DFT results

compound  space group  case  theory  result  experiment
Cd5HgTe6  P-3m1  -  MACE-MPA-0 (machine-learned potential)  lowest Γ-point phonon frequency excluding acoustic modes (imaginary reported as negative) -34.76 1/cm  -
ordered Zn0.5Hg0.5I2  P-4m2  +2.4% biaxial strain in the (001) plane  PBE+D3(BJ)  lowest Γ-point phonon frequency excluding acoustic modes (imaginary reported as negative) 15.96 1/cm  -
ordered SnSe0.2Te0.8  I4/mmm  -  GGA-PBE  lowest Γ-point phonon frequency excluding acoustic modes (imaginary reported as negative) -66.22 1/cm  -
CaZnAsI  R3m  -  GGA-PBE  lowest Γ-point phonon frequency excluding acoustic modes (imaginary reported as negative) 58.00 1/cm  -
gamma-MoC  P-6m2  +1% uniaxial strain along [0001], other dimensions held  GGA-PBE  lowest Γ-point phonon frequency excluding acoustic modes (imaginary reported as negative) 492.1 1/cm  -
ordered Ge0.2Si0.8C  R3m  -  PET-MAD-S 1.6 (machine-learned potential)  lowest Γ-point phonon frequency excluding acoustic modes (imaginary reported as negative) 133.7 1/cm  -
HfSiSe  P4/nmm  +2% biaxial strain in the (001) plane  r2SCAN meta-GGA  lowest Γ-point phonon frequency excluding acoustic modes (imaginary reported as negative) 88.46 1/cm  -
matlockite-type LaOCl  -  -  GGA-PBE  lowest Γ-point phonon frequency excluding acoustic modes (imaginary reported as negative) 100.5 1/cm; mean clamped-ion dielectric constant 4.296; long-wavelength refractive index n∞ averaged over polarisation directions 2.073; optical birefringence (extraordinary minus ordinary) -0.062  -
B20 RuGe  P213  -  GGA-PBEsol  lowest Γ-point phonon frequency excluding acoustic modes (imaginary reported as negative) 116.7 1/cm  -
Ba3SnTi2O9  Cmm2  -  GGA-PBEsol  lowest Γ-point phonon frequency excluding acoustic modes (imaginary reported as negative) 89.18 1/cm  -
TiSiN2O  Cc  +1% uniaxial strain along [001]  GGA-PBEsol  lowest Γ-point phonon frequency excluding acoustic modes (imaginary reported as negative) 137.8 1/cm  -
L10 NiPt  P4/mmm  -  SevenNet-0 (machine-learned potential)  lowest Γ-point phonon frequency excluding acoustic modes (imaginary reported as negative) 141.3 1/cm  -
Cd2PI  R3m  -1.5% biaxial strain in the (0001) plane, other dimensions held  DFT-LDA  lowest Γ-point phonon frequency excluding acoustic modes (imaginary reported as negative) 29.23 1/cm  -
2H-Ag  -  -3.6% biaxial strain in the (0001) plane, other dimensions held  GGA-PBE  lowest Γ-point phonon frequency excluding acoustic modes (imaginary reported as negative) 66.37 1/cm  -
VNi3GeSi3  Pm  -  PET-OMat-S (machine-learned potential)  lowest Γ-point phonon frequency excluding acoustic modes (imaginary reported as negative) 111.8 1/cm  -
1T-HfS2  P-3m1  -  PBE+D3(BJ)  lowest Γ-point phonon frequency excluding acoustic modes (imaginary reported as negative) 152.0 1/cm  -
Si2N2O  Cmc21  +2% biaxial strain in the (001) plane  DFT-LDA  lowest Γ-point phonon frequency excluding acoustic modes (imaginary reported as negative) 181.9 1/cm  -
ordered CdS0.5Se0.5  P3m1  -4.5% biaxial strain in the (0001) plane, other dimensions held  GGA-PBE  lowest Γ-point phonon frequency excluding acoustic modes (imaginary reported as negative) 24.18 1/cm  -
L10 TiGa  -  +1.2% biaxial strain in the (001) plane  PET-MAD-S 1.6 (machine-learned potential)  lowest Γ-point phonon frequency excluding acoustic modes (imaginary reported as negative) 198.4 1/cm  -
ordered InSb0.25P0.75  P-43m  -  GFN1-xTB (tight binding)  lowest Γ-point phonon frequency excluding acoustic modes (imaginary reported as negative) 22.97 1/cm  -
K3SbS3  R3c  -  PET-OMAD-S (machine-learned potential)  lowest Γ-point phonon frequency excluding acoustic modes (imaginary reported as negative) 57.32 1/cm  -
ordered Si0.5Sn0.5  R-3m  +2% biaxial strain in the (11-20) plane  TPSS  lowest Γ-point phonon frequency excluding acoustic modes (imaginary reported as negative) 52.87 1/cm  -
Y2TaNO8  Cm  -  MACE-MPA-0 (machine-learned potential)  lowest Γ-point phonon frequency excluding acoustic modes (imaginary reported as negative) -302.5 1/cm  -
Bi2O2S  I4/mmm  on the lattice of Bi2O2Se  GGA-PBEsol  lowest Γ-point phonon frequency excluding acoustic modes (imaginary reported as negative) -53.52 1/cm  -
tetragonal SrC2  I4/mmm  -  GGA-PBE  lowest Γ-point phonon frequency excluding acoustic modes (imaginary reported as negative) 179.6 1/cm  -
As3Sb  Pm  at 2 GPa  DFT-LDA  lowest Γ-point phonon frequency excluding acoustic modes (imaginary reported as negative) 63.91 1/cm  -
RhAl4  R-3m  -  MACE-MPA-0 (machine-learned potential)  lowest Γ-point phonon frequency excluding acoustic modes (imaginary reported as negative) 74.77 1/cm  -
GaAl2N3  P-3m1  +1.2% biaxial strain in the (10-10) plane  GGA-PBEsol  lowest Γ-point phonon frequency excluding acoustic modes (imaginary reported as negative) 150.8 1/cm; mean clamped-ion dielectric constant 6.013; long-wavelength refractive index n∞ averaged over polarisation directions 2.452  GaAl2N3 (alloy, P63mc): refractive index 2.176 (film, in the basal plane, prism coupling at 632.8 nm)
TiSe2O6  P21/c  +1.5% biaxial strain in the (100) plane  GGA-PBE  lowest Γ-point phonon frequency excluding acoustic modes (imaginary reported as negative) 24.20 1/cm  -
rock salt VC  Fm-3m  +2% biaxial strain in the (001) plane, other dimensions held  GFN1-xTB (tight binding)  lowest Γ-point phonon frequency excluding acoustic modes (imaginary reported as negative) 374.3 1/cm  -
WSeTe  P-6m2  -0.75% biaxial strain in the (0001) plane  PBE+D3(BJ)  lowest Γ-point phonon frequency excluding acoustic modes (imaginary reported as negative) 27.73 1/cm  -
Co2NiSi6  I4/mmm  -2.4% biaxial strain in the (001) plane  GGA-PBE  lowest Γ-point phonon frequency excluding acoustic modes (imaginary reported as negative) 160.0 1/cm  -